Computed values

Calculations on PbBr2 (space group R-3m) with HSE06 yield a theoretical least direct gap of 3.40 eV. In experiments on PbBr2 (Pnma), the optical gap is 3.93 eV (8 K, two-photon excitation spectroscopy).

Calculations on Fe2VO4 (space group Imma) with r2SCAN+U+rVV10 yield a largest atomic moment of 3.70 μB, a magnetisation of 0.16 T and a lead of parallel spins over the best other order of -147 meV per magnetic atom. As measured, Fe2VO4 (cubic inverse spinel, Fd-3m) has a saturation moment per atom of 0.1043 μB (powder, 77 K, magnetometry).